- zinc-blende ZnSe [F-43m, No. 216], -0.5% [110] uniaxial strain: PBEsol V/N 22.4 Å^3/atom [measured: unstrained ZnSe (F-43m): volume 22.55 Å³/atom (diffraction)]
- YScNi2Al4 [Amm2, No. 38]: PBEsol V/N 16.4 Å^3/atom
- K2BaO2 [P-3m1, No. 164]: MACE-MPA-0 (machine-learned potential) V/N 22.9 Å^3/atom
- Cu2Au7 [P-31m]: r2SCAN V/N 16.4 Å^3/atom
- Nb6VZn [I4/mmm]: r2SCAN+SOC V/N 17.1 Å^3/atom
- YInSc2Al2N6 [Cm, No. 8]: r2SCAN+SOC V/N 11.1 Å^3/atom
- beta-SeO2 [Pmc21], -1.6% biaxial strain in the (001) plane: HSE06+D3(BJ) V/N 13.8 Å^3/atom [measured: unstrained SeO2 (P42/mbc): volume 14.58 Å³/atom (139 K, diffraction)]
- Zn3Al [C2/m, No. 12], under biaxial strain of +2% in the (010) plane: r2SCAN (remark: doubtful: the k-mesh, or the interpolation on it, may be too coarse) V/N 15.1 Å^3/atom